First-principles data

Formula, Space group, Case, Theory, Remark, Result, observed
HfNb₃Ru₂N₆, P3m1, -, PBEsol, without LO-TO splitting, maximum zone-center phonon frequency (no LO-TO splitting) 641 cm-1, -
Cd6SnO8, Fm-3m, -, PBEsol, -, enthalpy of formation -1.21 eV per atom, -
InN (indium(III) nitride), F-43m, -1.6% (001) biaxial strain, PBEsol, -, cell volume per atom 15.2 Å³ per atom, unstrained InN (P63mc): volume 15.39 Å³/atom (diffraction)
TiAl₂, P6₃/mmc, -, r2SCAN, doubtful, resistivity ρ at 300 K 28.9 μΩ·cm, -
Y₂Pt₂In, Immm, -, r2SCAN+rVV10, -, enthalpy of formation -1.14 eV per atom, -
BaNi2P2, I4/mmm, at 1.5 GPa, HSE06, doubtful: it relaxed to a cell whose proportions differ from the given one's by over 8%, cell volume per atom 18.2 Å³ per atom, -
bcc molybdenum, -, uniaxial strain ε = +3% along [001], LAK, -, density of states N(E) averaged over approximately E_F ± 0.2 eV 0.556 states/eV per atom; ⟨v_F⟩ 7.961 10⁵ m/s; orientationally averaged unscreened plasma frequency 7.904 eV; ω_p (basal plane) 7.930 eV; intraband plasma energy for polarisation parallel to the c axis 7.851 eV; ρ_0λ averaged over transport directions 7.071 10⁻¹⁶ Ω m², "Mo (Im-3m): product of resistivity and mean free path 7.7 10⁻¹⁶ Ω m² (film, 295 K, by Fuchs' model, Fuchs-Sondheimer fit of resistivity against thickness); unstrained Mo (Im-3m): plasma energy 5.78 eV (from infrared Drude fit, optical), plasma energy 7.2 eV (295 K, Drude fit), plasma energy 7.46 eV (by Drude fit to optical constants)"
RhPt2Sn2, P-3m1, -, r2SCAN+SOC, -, calculated electronic band gap 0.00 eV, -
LaB₂C₂, I4/mcm, -, r2SCAN, -, resistivity ρ at 300 K 14.0 μΩ·cm, -
Sn₅GeAs₆, Cm, -, PBEsol+D3(BJ), doubtful: it includes the strain energy of another functional's geometry, "E_mix (ref. GeAs and SnAs, both C2/m) 7.124 meV atom⁻¹", -
GeF₄ (germanium(IV) fluoride), I-43m, under 1 GPa, vdW-DF3-opt1, -, cell volume per atom 14.2 Å³ per atom, GeF4 (I-43m) at ambient pressure: volume 16.50 Å³/atom (diffraction)
ScNi4Ga, F-43m, -, HISS, -, density of states N(E) averaged over approximately E_F ± 0.2 eV 0.473 states/eV per atom, -